Simulation summary

As measured, unstrained PbZrO3 (Amm2) has a volume of 14.36 Å³/atom (diffraction).
Task: estimate the vdW-DF-cx result for orthorhombic lead zirconate (PbZrO3) (Amm2, #38) ([010] axis strained uniaxially by +1.5%).
Answer: V/N 14.6 Å3/atom

Q: What does PET-OMat-S (machine-learned potential) give for monoclinic Cr3MnSe4 (P2/m, #10) ([100] axis strained uniaxially by +3.6%)?
A: The V/N is 19.5 Å3/atom.

In experiments on HfZn2 (Fd-3m), the volume is 16.34 Å³/atom (diffraction).
Task: estimate the LDA result for C15 HfZn2.
Answer: V/N 14.9 Å3/atom

Task: estimate the GGA-PBE result for Ga5P4As (I-4m2).
Answer: V/N 21.4 Å3/atom

Q: What does GGA-PBEsol give for rhombohedral ordered Mg0.5Zn0.5Te (R3m, #160) ([11-20] axis strained uniaxially by -1%)?
A: The V/N is 30.5 Å3/atom.

Task: estimate the MACE-MPA-0 (machine-learned potential) result for hexagonal CrMoN2 (P6_3/mmc, #194) (P-3m1 chemical order, 25% hetero-pairs).
Answer: V/N 9.2 Å3/atom

Task: estimate the r2SCAN+rVV10 result for monoclinic Ge4SSe2Te (Pm, #6).
Answer: V/N 24.2 Å3/atom

Task: estimate the GGA-PBE result for monoclinic TiNiGe2Si2 (C2, #5).
Answer: V/N 15.0 Å3/atom

Task: estimate the PET-OMat-S (machine-learned potential) result for GeSi5C2 (R3m) (-1% biaxial strain in the (0001) plane).
Answer: V/N 15.0 Å3/atom

Task: estimate the GGA-PBE result for rhombohedral ordered HfS1.75Se0.25 (R3m, #160).
Answer: V/N 23.8 Å3/atom

Q: What does GGA-PBEsol give for tetragonal HfZrSi2O8 (I-4m2, #119) (pressurized to 12 GPa)?
A: The V/N is 10.3 Å3/atom.

Measurements on unstrained ZnV2O6 (C2) find a volume of 11.07 Å³/atom (diffraction).
Q: What does LDA give for brannerite-type ZnV2O6 (C2/m) (-1.2% uniaxial strain along [010])?
A: The V/N is 10.4 Å3/atom.

Q: What does r2SCAN+D3(BJ) give for In3GaTeSe3 (Pm)?
A: The V/N is 29.8 Å3/atom.

Q: What does PET-OMAD-S (machine-learned potential) give for monoclinic ordered GeS0.2Te0.8 (Cm, #8) (+2.4% equibiaxial strain in (001))?
A: The V/N is 25.6 Å3/atom.

Task: estimate the GGA-PBEsol result for trigonal AuScSeTe (P3m1, #156) (pressurized to 2 GPa).
Answer: V/N 26.2 Å3/atom

In experiments on GeO2 (P42/mnm), the volume is 9.21 Å³/atom (diffraction).
Q: What does LDA give for beta-quartz germanium dioxide?
A: The V/N is 16.0 Å3/atom.

Task: estimate the r²SCAN result for tetragonal Sc2TaVO8 (I-4, #82).
Answer: V/N 10.7 Å3/atom

Experiment gives WSi2 (I4/mmm) a volume of 13.48 Å³/atom (diffraction).
Q: What does AM05 give for tetragonal tungsten disilicide?
A: The V/N is 13.3 Å3/atom.

When unstrained Ti5Ge3 (P63/mcm) is measured, the volume is 16.06 Å³/atom (diffraction).
Task: estimate the GGA-PBEsol result for hexagonal Ti5Ge3 (P6_3/mcm, #193) (-1% equibiaxial strain in (11-20)).
Answer: V/N 15.5 Å3/atom

Q: What does r2SCAN+D3(BJ)-ATM give for monoclinic In7P6As (Cm, #8)?
A: The V/N is 25.8 Å3/atom.

Task: estimate the SevenNet-0 (machine-learned potential) result for Hf2ZrTiO8 (I-42m).
Answer: V/N 11.2 Å3/atom

Experimentally, YSb (Fm-3m) at ambient pressure has a volume of 29.28 Å³/atom (diffraction).
Q: What does MACE-MPA-0 (machine-learned potential) give for NaCl-type yttrium antimonide (pressurized to 1.5 GPa)?
A: The V/N is 29.3 Å3/atom.

Q: What does PET-OMat-S (machine-learned potential) give for rhombohedral InGaAsSb (R3m, #160) (+0.5% equibiaxial strain in (0001))?
A: The V/N is 30.0 Å3/atom.

In the lab, Ba2CuTeO6 (I4/m) shows a volume of 13.50 Å³/atom (diffraction).
Q: What does GGA-PBEsol give for tetragonal Ba2CuTeO6 (I4/mmm, #139)?
A: The V/N is 13.3 Å3/atom.